Calculated properties

TaS2 in P42/mnm | HSE06 hybrid DFT | volume per atom: 20 Å³/atom [measured: TaS2 (Fmm2): volume = 35.06 Å³/atom (diffraction)]